DFT results

Task: estimate the r²SCAN+D3(BJ) result for C14H14Cl2N2O4Pt in C2/c (at 1.5 GPa).
Answer: volume per atom 9.8 A^3/atom
As measured, C14H14Cl2N2O4Pt (C2/c) at ambient pressure has a volume of 10.99 Å³/atom (150 K, diffraction).

Q: What does PBEsol give for Co4Au in I4/m (ferromagnetic)?
A: The volume per atom is 11.7 A^3/atom.

Q: What does PBEsol give for AuPt2CoGe2 in P-6m2?
A: The volume per atom is 14.7 A^3/atom.

Q: What does r2SCAN give for scandium oxide in C2/m?
A: The volume per atom is 12.1 A^3/atom.
In the lab, Sc2O3 (Ia-3) shows a volume of 11.80 Å³/atom (diffraction).

Q: What does SevenNet-l3i5 (machine-learned potential) give for PdNi6In3Sn2 in P-3m1?
A: The volume per atom is 15.3 A^3/atom.

Task: estimate the PBEsol result for PbMgSSe in R3m (R3m order with 25% unlike pairs).
Answer: volume per atom 22.9 A^3/atom

Task: estimate the HSE06 result for silica in Ama2 (at 8 GPa).
Answer: volume per atom 12.5 A^3/atom
In experiments on SiO2 (P3121) at ambient pressure, the volume is 12.58 Å³/atom (diffraction).

Q: What does PBEsol give for Lu6O6SeS2 in P-31m?
A: The volume per atom is 15.4 A^3/atom.